formula	symmetry	case	method	remark	result	expt.
CuAuPt4	No. 123	neutral Au vacancy, pure-element reservoirs, 24-atom supercell	MACE-MPA-0 (machine-learned potential)	-	formation energy E_f 0.8 eV	-
marcasite-type NiSe2	Pnnm	-	r2SCAN	-	cell parameter a 4.892 Å; b lattice parameter 6.000 Å; length of lattice vector c 3.652 Å; theoretical density 6.712 g cm⁻³; mean nearest-neighbour distance 2.439 Å; shortest nearest-neighbor distance 2.439 Å	a = 4.89, b = 5.96, c = 3.67 Å (X-ray powder diffraction, on the paper's own axes), density 6.72 g/cm³ (kullerudite, calculated from X-ray cell)
AlBrI2	No. 8	neutral Br vacancy, 36-atom supercell	HSE06+D3	-	avg. 1NN radial relaxation around the defect (+ outward, − inward) -0.173 Å; largest displacement of a host atom 0.325 Å	-
Ni5Co2Mn	No. 42	-	r2SCAN	-	formation energy per atom -0.1 eV atom⁻¹	-
InAuMg (110) surface	No. 216	6.8 Å thin film	r2SCAN	-	surface energy σ 0.9 J m⁻²	-
CuCo2Sc4 (0001) surface	No. 166	7.0 Å thin film	HSE06	doubtful: it includes the strain energy of another functional's geometry	surface energy σ 1.2 J m⁻²	-
ScTiNi2	P4/mmm	(110) surface, 4.3 Å film	LDA	-	electronic DOS in a window of about ±0.2 eV centered on the Fermi energy 1.084 states/eV per atom	-
LuYGe2O7	No. 5	neutral Ge vacancy, pure-element reservoirs, 33-atom supercell	HSE06	doubtful: it includes the strain energy of another functional's geometry	formation energy E_f 12.7 eV	-
Sc2MgN (11-20) surface	No. 194	8.0 Å thin film	GAM	-	work function 3.2 eV	-
In2AsPS6	No. 44	-	r2SCAN	-	volume 25 Å3/atom	-
Ti2IrPdCu2Al2	P-4m2	Li substituting for Pd, 1 in 4	HSE06	doubtful: it includes the strain energy of another functional's geometry	substitution energy 2.3 eV	-
Nb5Te4 (101) surface	No. 87	10.3 Å thin film	PET-OMat-S (machine-learned potential)	-	surface energy σ 1.0 J m⁻²	-
PdIr4Y5	No. 123	neutral Ir vacancy (site 1 of 2), pure-element reservoirs, 40-atom supercell	PBEsol	-	formation energy E_f 1.2 eV	-
Zn4Se3Te	No. 25	neutral Se vacancy (site 1 of 2), pure-element reservoirs, 32-atom supercell	HSE06+D3(BJ)	doubtful: it includes the strain energy of another functional's geometry	formation energy E_f 3.1 eV	-
Ga3ZnLa	No. 2	neutral Ga vacancy (5-fold site), 30-atom supercell	PBEsol	-	electronic DOS in a window of about ±0.4 eV centered on the Fermi energy 0.370 states/eV per atom	-
CaH2F4	No. 70	neutral F vacancy, 28-atom supercell	LDA	-	total magnetization of the cell 1 Bohr magnetons; maximum spin magnetic moment on a single atom 0.481 Bohr magnetons	-
Mn3CrMo2	No. 166	-	r2SCAN	-	cell parameter a 4.739 Å; length of lattice vector c 11.40 Å	-
Ti4C3Bi (11-20) surface	No. 166	6.3 Å thin film	mBEEF	-	work function 3.7 eV	-
V2Pt9Ag	P4/mmm	Au substituting for Pt (site 1 of 4), 1 in 18	PBEsol	doubtful	total magnetization of the cell 1.641 Bohr magnetons	-
Pt4Rh	No. 87	-	SevenNet-l3i5 (machine-learned potential)	-	lowest zone-center optical phonon frequency (negative if imaginary) 81.12 cm-1	-
ZnFe8	No. 139	-	HSE06	-	total magnetic moment per atom 2.5 Bohr magnetons per atom	-
BiScSb2Se6	No. 8	two-dimensional structure, 1 layer thick	r2SCAN+D3(BJ)	-	cleavage energy E_cl 0.3 J m⁻²	-
Sr3BaS4 (110) surface	No. 123	9.1 Å thin film	r2SCAN	-	surface energy σ 0.4 J m⁻²	-
CrKCs2Br6 (110) surface	No. 225	15.7 Å thin film	PBEsol	-	maximum spin magnetic moment on a single atom 2.847 Bohr magnetons	-
B3Si	No. 74	Au dopant on a Si site (site 1 of 2), site fraction 1/16	r2SCAN	-	calculated widest DOS gap near the Fermi level E_F 1.210 eV; calculated HOMO-LUMO energy gap ΔE_HL 0.000 eV	undoped B3Si (Imma): band gap 2.0 eV (diffuse reflectance)
CuPt2Y	No. 139	-	r2SCAN	-	formation energy per atom -0.8 eV atom⁻¹	-
Sc3SiTe2	No. 12	I dopant on a Te site (site 2 of 3), site fraction 1/12	HSE06	-	substitution energy 1.1 eV	-
Ag2Au7	No. 162	-	EAM (force field)	-	volume 17 Å3/atom	-
TaTi3 (100) surface	No. 44	8.4 Å thin film	r2SCAN	-	work function 3.4 eV	-
CaMg5As4	P-3m1	-	PBEsol	-	directional harmonic mean hole mass ⟨1/m_h*⟩⁻¹ 0.201 m₀; G_VRH 30.73 GPa; Hill-averaged Young's modulus 77.64 GPa; c11 102.0 GPa; c12 43.55 GPa	-
fluorite-type In2Pt	-	Ge dopant on an In site, site fraction 1/16	PET-MAD-S 1.6 (machine-learned potential)	-	substitution energy 0.5 eV	-
AlIn2AsSb2	No. 1	-	r2SCAN	-	volume 31 Å3/atom	-